1. ordered Ba₀.₇₅Ca₀.₂₅Te (P2/c), substitutional Se impurity at the Te site (next to 4 Ba and 2 Ca), 6.25% Se-doped: HSE06 a 8.412 Å, b lattice parameter 9.721 Å, unit-cell parameter c 8.406 Å, ⟨d⟩ from the doped site to its 6 NNs 3.333 Å, volume change per atom -0.999 %
2. La3NPBi (P21/m), (001) surface, 9.3 Å film: GGA-PBEsol work function Φ 2.91 eV
3. WCo₅Al₄ (101) surface (P4/mmm), 10.9 Å thin film: HSE06 N(E) within ~0.2 eV of EF 0.256 states/eV per atom
4. CaOCl (C2/m): rVV10 incompressibility 32 GPa
5. NiHfAs₂, (100) surface slab, roughly 10 angstroms thick, using the ordered phase's crystallographic axes, outermost arsenic atoms replaced by antimony: GGA-PBEsol calculated band-gap energy 0.00 eV
6. PdAuSn₆Sb₂ (C2): GGA-PBEsol minimum optical phonon frequency ω_min at the Γ point (imaginary modes negative) 37.50 cm-1
7. ZrSi₂ (P2₁/m): LDA N(E) within ~0.4 eV of EF 0.295 states/eV per atom
8. BaMnFeP₂ (100) surface (I-4m2), 7.6 Å thin film: BEEF-vdW work function Φ 3.59 eV
9. Te₂O₃ClF (P1): SevenNet-0+D3(BJ) (machine-learned potential) elastic Debye temperature θD 190.4 K
10. RuB, (10-10) film, about 12 Å thick: HSEsol work function Φ 5.24 eV
11. ScPtNiGa (P63mc), (10-10) surface, 10.8 Å film: HISS+SOC N(E) within ~0.2 eV of EF 0.373 states/eV per atom
12. RuPt₁₂Pd₃ (P4/mmm), neutral Pt vacancy (site 4 of 5), 32-atom simulation cell, with respect to the elemental phases: r²SCAN defect formation energy 1.02 eV
13. Rb₂ZrBr₅Cl (I4mm): LDA (remark: doubtful) hole effective mass mh* harmonically averaged over directions 0.865 m₀
14. Mg₂V₂O₇ (C2/m), neutral O vacancy (4-fold site), calculated in a cell of 33 atoms: SOGGA (remark: doubtful) calculated largest spacing between adjacent energy levels near the Fermi level 2.505 eV
15. RbTmO₂ (11-20) surface (R-3m), 3.4 Å thin film: HSE06 ionization energy 4.68 eV
16. PdPtSb₂ (P-3m1), neutral H in an interstitial position, calculated in a cell of 36 atoms: r²SCAN largest displacement of a host atom 0.176 Å
17. GaAlNAs (100) surface (Pmn2₁), 6.9 Å thin film: mBEEF (remark: doubtful: it includes the strain energy of another functional's geometry) surface energy 0.60 J/m2
18. V₂NAs (P6₃/mmc): r2SCAN-L (remark: doubtful: it includes the strain energy of another functional's geometry) heat of formation -0.79 eV/atom
19. Ca₂Pt₃Sb (R-3m), neutral Sb antisite on the Ca site, 24-atom simulation cell, with respect to the elemental phases: GGA-PBEsol defect formation energy 1.80 eV
20. YAlO₃ (Pnma), substitutional Pb impurity at the Al site, substituted fraction x = 1/8: r²SCAN a 5.489 Å, b lattice parameter 7.516 Å, unit-cell parameter c 5.247 Å, ⟨d⟩ from the doped site to its 6 NNs 2.219 Å, volume change per atom 6.354 %
21. Cd₃Zn₃Se₅Te (Cm), neutral Te antisite on the Se site (site 2 of 5), 36-atom simulation cell, with respect to the elemental phases: N12 (remark: doubtful: it includes the strain energy of another functional's geometry) defect formation energy 0.56 eV
22. CrMoRu₆Al₄ (Amm2): r²SCAN atomic volume 13.5 Å3/atom
23. Ba₂ThCu₂S₅ (010) surface (C2/m), 8.1 Å thin film: HSE06 calculated band-gap energy 2.17 eV; vs observed: bulk Ba2ThCu2S5 (C2/m): band gap 1.86 eV (single crystal, single-crystal optical measurement)
24. K₂VCl₃F (010) surface (Immm), 4.9 Å thin film: HSE06 (remark: not the ground state) magnetic moment per atom 0.43 Bohr magnetons per atom
25. Fe3Co (C2/m), Zn substituting for Fe (site 2 of 3), 1 in 24: HSE06 N(E) within ~0.4 eV of EF 0.302 states/eV per atom, spin polarisation near the Fermi level -33.59 %, total spin moment ms of the cell 77.51 Bohr magnetons, largest on-site spin moment 3.048 Bohr magnetons
26. Ta₂Ni₃ (P4/nmm): HSE06 (remark: doubtful: it includes the strain energy of another functional's geometry) heat of formation -0.29 eV/atom
27. A15 Ta₃Au (Pm-3n), substitutional Ag impurity at the Au site, substituted fraction x = 1/8: HSE06 N(E) within ~0.4 eV of EF 0.891 states/eV per atom
28. In₆P₂As₃Sb (C2), neutral Sb antisite on the P site (site 1 of 2), calculated in a cell of 36 atoms: r²SCAN mean radial displacement of the defect's first coordination shell (positive outward) 0.184 Å, largest displacement of a host atom 0.193 Å
29. Al2NAs (P3m1), C substituting for N, 1 in 9: LDA N(E) within ~0.4 eV of EF 0.118 states/eV per atom
30. ScAu, (110) film, about 14 Å thick, with Ti for the outermost Sc: GGA-PBEsol mean nearest-neighbor separation 2.820 Å, thickness d from the bottommost to the topmost atom 11.71 Å, distance from a substituent to the closest unsubstituted atom of the slab 2.831 Å
31. V₂AuS₄ (100) surface (Imm2), 6.3 Å thin film: r2SCAN+rVV10 work function Φ 4.98 eV
32. Ir2Sn (Pnma): HSEsol+SOC N(E) within ~0.4 eV of EF 0.359 states/eV per atom